DFT results

AlLa₃Se₆ [Cmc2₁, #36] was studied in r2SCANh, where its calculated least direct gap equals 2.76 eV, its density equals 5.15 g/cm³ and its energy above competing phases equals 6 meV/atom.
Within DFT-HSE06, Ge₃P₄ [I4̄2m, #121] is found to have a calculated least direct gap of 1.11 eV.
Within DFT-HSE06, C₂F₄ [P2₁/c, #14] is found to have a calculated least direct gap of 6.42 eV.
CeSiO4 [I41/amd] was studied in DFT-HSE06, where its calculated least direct gap equals 3.23 eV.
V₇Ba₈O₂₂ [R3̄m, #166] was studied in DFT-HSE06, where its calculated least direct gap equals 0.74 eV and its calculated band gap with spin-orbit coupling equals 0.35 eV.
Within DFT-r2SCAN, Sc₂KF₇ [Cmmm, #65] is found to have a calculated least direct gap of 6.59 eV.
Within PBE0, scheelite-type ZnCaF₄ is found to have a calculated least direct gap of 8.39 eV, a density of 3.87 g/cm³ and an energy above competing phases of 7 meV/atom.
Within DFT-HSE06, ZnMg₂Te₃ [Cmc2₁, #36] is found to have a calculated least direct gap of 2.95 eV, a calculated band gap with spin-orbit coupling of 2.66 eV, a density of 4.28 g/cm³ and an energy above competing phases of 10 meV/atom.
Within DFT-HSE06, In₂SrO₄ [Pnma, #62] is found to have a calculated least direct gap of 3.57 eV. When In2SrO4 (Pnma) is measured, the band gap is 3.6 eV (tunnel structure).
Within r2SCANh, LBO (LiB₃O₅) [Pna2₁, #33] is found to have a calculated least direct gap of 8.12 eV, a density of 2.50 g/cm³ and an energy above competing phases of -2 meV/atom. When it is measured, the band gap is 7.78 eV (298 K, direct) and the density is 2.47 g/cm³ (single crystal, X-ray density, X-ray diffraction).
Cd5TeSe4 [P3m1] was studied in DFT-HSE06, where its calculated least direct gap equals 0.86 eV. Experimentally, CdSe0.8Te0.2 (alloy, P63mc) has a band gap of 1.56 eV (film, optical absorption).
CsPN₂ [Cmce, #64] was studied in DFT-HSE06, where its calculated least direct gap equals 4.06 eV.
Within DFT-HSE06, TiHf₂O₆ [Pbcn, #60] is found to have a calculated least direct gap of 5.15 eV.
Within DFT-HSE06, MoMgYNaO₆ [P2₁, #4] is found to have a calculated least direct gap of 4.12 eV.
Within r2SCAN+rVV10, AgCl₂ [C2/m, #12] is found to have a calculated least direct gap of 0.49 eV.
YbH₂ [Pnma, #62] was studied in DFT-HSE06, where its calculated least direct gap equals 1.93 eV.
ZrCa₂O₄ [Pbca, #61] was studied in DFT-HSE06, where its calculated least direct gap equals 5.66 eV.
white P [P1̄, #2] was studied in DFT-HSE06, where its calculated least direct gap equals 3.80 eV. Measurements on it find a band gap of 1.9 eV (fibrous red phosphorus).
Within DFT-HSE06, Sn₃CdCu₂S₈ [R3̄m, #166] is found to have a calculated least direct gap of 1.68 eV.
Within DFT-HSE06, ZnInGaTe4 [I-4] is found to have a calculated least direct gap of 1.79 eV.
Within DFT-HSE06, Zn₇BaO₈ [P3m1, #156] is found to have a calculated least direct gap of 2.63 eV, a calculated band gap with spin-orbit coupling of 2.50 eV, a density of 5.68 g/cm³ and an energy above competing phases of 103 meV/atom.
Within DFT-HSE06, XeF₂N₂O₄ [P1̄, #2] is found to have a calculated least direct gap of 4.03 eV.
Within DFT-HSE06, BeCu₂SiTe₄ [I4̄, #82] is found to have a calculated least direct gap of 1.69 eV and a calculated band gap with spin-orbit coupling of 1.15 eV.
ZrCuCsS₃ [Cmcm, #63] was studied in DFT-HSE06, where its calculated least direct gap equals 1.52 eV and its calculated band gap with spin-orbit coupling equals 1.52 eV. Experimentally, it has a band gap of 1.42 eV (diffuse reflectance).
Ca3CdTe4 [P-43m] was studied in DFT-HSE06, where its calculated least direct gap equals 2.76 eV.
Within DFT-HSE06, InCu₂BSe₄ [I4̄, #82] is found to have a calculated least direct gap of 1.71 eV and a calculated band gap with spin-orbit coupling of 1.62 eV.
NbSb3O8 [Pc] was studied in DFT-HSE06, where its calculated least direct gap equals 3.47 eV and its calculated band gap with spin-orbit coupling equals 3.10 eV.
Within DFT-HSE06, BeSiSbP [Cc, #9] is found to have a calculated least direct gap of 1.37 eV.
Within HSEsol, AlCdSbTe [R3m, #160] is found to have a calculated least direct gap of 1.81 eV, a calculated band gap with spin-orbit coupling of 1.54 eV, a density of 5.20 g/cm³ and an energy above competing phases of 15 meV/atom.
Within DFT-HSE06, CdCaSe₂ [Pmn2₁, #31] is found to have a calculated least direct gap of 2.67 eV and a calculated band gap with spin-orbit coupling of 2.56 eV.
Hg₂AgBSe₄ [I4̄, #82] was studied in DFT-HSE06, where its calculated least direct gap equals 0.66 eV.
Within DFT-HSE06, SrTe₂ [I4/mcm, #140] is found to have a calculated least direct gap of 2.06 eV.